First-principles data

Task: estimate the DFT-PBEsol result for Zr$_5$Te$_4$ (zirconium telluride) (space group I4/m) (+0.8% isotropic strain within the (001) plane).
Answer: volume 24.6 Å3/atom
When unstrained Zr5Te4 (I4/m) is measured, the volume is 24.74 Å³/atom (293 K, diffraction).

Q: What does SevenNet-l3i5 (machine-learned potential) give for Cs$_2$SnF$_6$ (cesium tin fluoride) (space group Fm-3m)?
A: The volume is 22.7 Å3/atom.